First-principles data

When TiMoSi₂ in Pmn2₁, no. 31 is calculated with TM, the calculated bandgap is 0.00 eV. We ran GAM on Tl₄As₃Bi in P4̄3m, no. 215 and found that its lowest zone-centre optic mode frequency (negative when imaginary) is 21.90 cm^-1. We ran r2SCAN+SOC on SrAg2Al in R3m and found that its mean density of states in a window of roughly ±0.2 eV centred on E_F is 0.482 states/eV per atom and its ⟨v_F⟩ is 7.023 10⁵ m/s. We ran PBEsol on Zr2PtPd in Amm2 and found that its E_form is -0.89 eV per atom. We ran LDA on La₃CuN₃ in P4/mmm, no. 123 (remark: doubtful: it includes the strain energy of another functional's geometry) and found that its E_form is -1.35 eV per atom. When In₂GaAlSb₃As in P1, no. 1 (+1% equibiaxial strain in (001)) is calculated with r2SCAN, the maximum first-shell bond length around aluminum is 2.693 Å and the out-of-plane strain normal to (001) is -0.999 %. When Ta3VC2 in Pm is calculated with PBEsol, the mean density of states in a window of roughly ±0.2 eV centred on E_F is 0.330 states/eV per atom, the isotropic shear modulus μ (Hill approximation) is 135.0 GPa, the polycrystalline Young's modulus (Hill) is 344.7 GPa, the orientationally averaged unscreened plasma frequency is 3.005 eV, the ρ × λ (directional average) is 23.38 10⁻¹⁶ Ω m² and the polycrystalline Poisson's ratio ν (Hill average) is 0.276. When gallium monoarsenide in P4₂/mnm, no. 136 ((001) in-plane biaxial strain of +3.6%, no out-of-plane cell relaxation) is calculated with PBEsol, the strain energy per atom is 26.12 meV/atom and the avg. in-plane stress (+ = tension) is 4.372 GPa. When NaMnO2 in P2/c is calculated with GAM, the largest local magnetic moment (spin contribution) is 3.695 Bohr magnetons. In experiments on NaMnO2 (C2/m), the ordered moment is 2.92 μB (for Mn, neutron powder diffraction). We ran r2SCAN+D4 on BaSrSe₂O₆ in R3̄, no. 148 (remark: without LO-TO splitting) and found that its top zone-centre optical mode is 797 cm^-1. We ran PBEsol on Ge5Si3 in Cm and found that its V/N is 21.6 Å³/atom. We ran PBEsol on calcite CaCO3 in R-3c (remark: without LO-TO splitting) and found that its top zone-centre optical mode is 1432 cm^-1. As measured, CaCO3 (calcite, R-3c) has a highest zone-centre phonon of 1440 cm⁻¹ (powder, film, micro-Raman). When Co2AlSi in Fm-3m (+1.6% biaxial strain in the (110) plane, other dimensions held) is calculated with PBEsol, the net magnetization is 0.28 Bohr magnetons per atom. When MoRu₂Ni in P6̄m2, no. 187 is calculated with PBEsol, the V/N is 13.2 Å³/atom. When D022 tantalum trialuminide (-1% equibiaxial strain in (001)) is calculated with EAM (force field) (remark: without LO-TO splitting), the top zone-centre optical mode is 288 cm^-1. When Na₂TlPSe₄ in I4̄2m, no. 121 is calculated with PBEsol (remark: doubtful), the hole eff. mass (directional harmonic avg.) is 1.018 mₑ.